DFT results

Calculations on a 2D sheet of WVS4 (C2/m, no. 12) (2-layer) with PBE+D3(BJ) yield a theoretical energy gap of 0.00 eV. With DFT-PBE, we obtain for Sn2SSe(11-20) surface (R-3m, no. 166) (6.3 Å thick layer) a work function of 4.17 eV. Calculations on hexagonal NiSe(10-10) surface (12.7 Å thick layer) with DFT (LDA) yield a density of states within about 0.2 eV of the Fermi energy of 0.730 states/eV per atom. Calculations on In2Ga6P6AsSb (Cm, no. 8) with AM05 yield an atomic volume of 23.2 Å3/atom. Calculations on the (11-20) surface of wurtzite CuCl (P63mc) (7.6 Å film) with HSE06+D3(BJ) yield an E_vac − E_CBM of 3.18 eV. With DFT (r2SCAN), we obtain for tetragonal WO3 (P4/nmm, no. 129) an atomic volume of 13.9 Å3/atom. In the lab, it shows a volume of 13.83 Å³/atom (diffraction). Calculations on ScAlN2(11-20) surface (R-3m, no. 166) (4.5 Å thick layer) with PET-OMat-S (machine-learned potential) yield a specific surface energy of 2.76 J/m^2. Calculations on a neutral O vacancy (site 1 of 2) in SiO2 (P6322) (36-atom cell, Si-rich) with DFT-PBEsol (remark: doubtful: it includes the strain energy of another functional's geometry) yield a ΔE_f of 0.94 eV. With DFT-PBE, we obtain for TiWAl4(010) surface (Amm2, no. 38) (5.8 Å thick layer) a mean nearest-neighbour distance of 2.702 Å, a height difference between the highest and lowest nuclei in the film of 4.155 Å and a shortest interatomic distance of 2.583 Å. Calculations on MoCoSi(110) surface (F-43m, no. 216) (7.8 Å thick layer) with DFT-PBE yield a specific surface energy of 1.84 J/m^2. With DFT-PBE, we obtain for TiO2 (Pnma, no. 62) (remark: doubtful: it includes the strain energy of another functional's geometry) a formation enthalpy of -3.06 eV/atom. Experimentally, TiO2 (phase not stated) has a formation enthalpy of -944.7 kJ/mol (298 K). With MACE-MPA-0+D3(BJ) (machine-learned potential), we obtain for a neutral Be vacancy in LiBeAs (P4/nmm) (48-atom cell, from the pure elements) a ΔE_f of 0.56 eV. Calculations on PdCd3(111) surface (Pm-3m, no. 221) (9.6 Å thick layer) with DFT-PBEsol yield a work function of 4.50 eV. With PBE+D3(BJ), we obtain for Bi4Se3Te3 (P2/m, no. 10) an average interlayer spacing of 9.791 Å. Calculations on PtPdSi2(100) surface (Pmn2_1, no. 31) (5.3 Å thick layer) with vdW-DF-cx (remark: doubtful: it includes the strain energy of another functional's geometry) yield a specific surface energy of 1.84 J/m^2. Calculations on Hf4ZrCN4 (R3m, no. 160) with DFT-PBE yield a lattice parameter a of 3.234 Å and a lattice constant c of 39.56 Å. Calculations on W substituting for Mo (site 2 of 2) in FeMoPSb (Pm) (25% W) with DFT-PBE yield a lattice parameter a of 6.073 Å, a lattice parameter b of 3.314 Å, a lattice constant c of 6.247 Å, a mean dopant–neighbour distance over the 9 closest atoms of 2.691 Å and a volume change per atom of -0.118 %. Calculations on a neutral Ba interstitial in BaPd2As2 (P2/m) (30-atom cell) with DFT-PBEsol yield a maximum host-atom displacement of 0.692 Å. Calculations on alpha-quartz GeO2(0001) surface (P3_221, no. 154) (11.4 Å thick layer) with DFT (r2SCAN) yield a specific surface energy of 0.68 J/m^2. With DFT (LDA), we obtain for In2Ga3AlAs5P (P1, no. 1) a harmonic mean of the directional hole effective masses of 0.095 m₀ and a ΔE_mix vs. C2 In2Ga3AlAs6 and C2 In2Ga3AlP6 of 2.567 meV per atom. Calculations on LiAg3 (Pm-3m, no. 221) with DFT-PBEsol (remark: doubtful) yield a density of states within about 0.4 eV of the Fermi energy of 0.315 states/eV per atom. Calculations on Sn6Ge3Si5 (Cm, no. 8) with DFT-PBE yield a density of states within about 0.4 eV of the Fermi energy of 0.111 states/eV per atom. Calculations on a neutral manganese-on-cobalt antisite defect (MnCo) (12-fold site) in Mn2Co21B6 (Fm-3m, no. 225) (29-atom supercell, referenced to the pure elements) with PET-OMat-S (machine-learned potential) yield a ΔE_f of -0.08 eV. Calculations on zinc-blende AlP (F-43m, no. 216) with DFT-PBEsol yield a Poisson's ratio (Hill) of 0.276, a longitudinal wave velocity of the polycrystalline aggregate of 7.939 km/s, a transverse sound velocity v_t of the polycrystalline aggregate of 4.416 km/s and a θ_D from elastic constants of 535.2 K. In experiments on AlP (F-43m), the Debye temperature is 687 K (300 K). Calculations on a neutral native gallium interstitial (Ga_{i}) in InGaAl2N4 (Cm, no. 8) (32-atom supercell, referenced to the pure elements) with optB88-vdW (remark: doubtful: it includes the strain energy of another functional's geometry) yield a ΔE_f of 6.27 eV. With PET-OMat-S (machine-learned potential), we obtain for NiAg2Al3 (P4/mmm, no. 123) (remark: without LO-TO splitting) a highest Γ-point phonon frequency of 309 1/cm. Calculations on a carbon dopant on a nitrogen site (CN) (site 2 of 2) in YSc2N3 (C2/c, no. 15) (5.56% C-doped) with DFT-PBEsol yield a theoretical gap between the highest occupied and lowest unoccupied levels of 0.000 eV. With DFT-PBE, we obtain for a neutral Ge-on-Te antisite (next to 3 Ge and 3 Sb) in a sheet of GeSb2SeTe3 (28-atom cell, from the pure elements) a ΔE_f of 1.26 eV. With DFT-PBEsol, we obtain for a neutral K vacancy in KNaTiO3 (C2/c) (36-atom cell) an average outward displacement of the defect's nearest neighbors of 0.136 Å and a maximum host-atom displacement of 0.194 Å. With PBE+D3(BJ), we obtain for a lead dopant on an indium site (PbIn) in InGaSSe (R3m, no. 160) (substitution level 1/7) (remark: doubtful) a total spin magnetic moment of the cell of 0.481 Bohr magnetons and a maximum spin magnetic moment on a single atom of 0.083 Bohr magnetons. With r2SCAN+rVV10, we obtain for a neutral Cr vacancy in MoCrC2 (P63/mmc) (32-atom cell) a density of states within about 0.4 eV of the Fermi energy of 0.443 states/eV per atom. Calculations on Ga5AlAs6(010) surface (Cm, no. 8) (6.1 Å thick layer) with DFT-PBE yield an E_vac − E_CBM of 4.75 eV.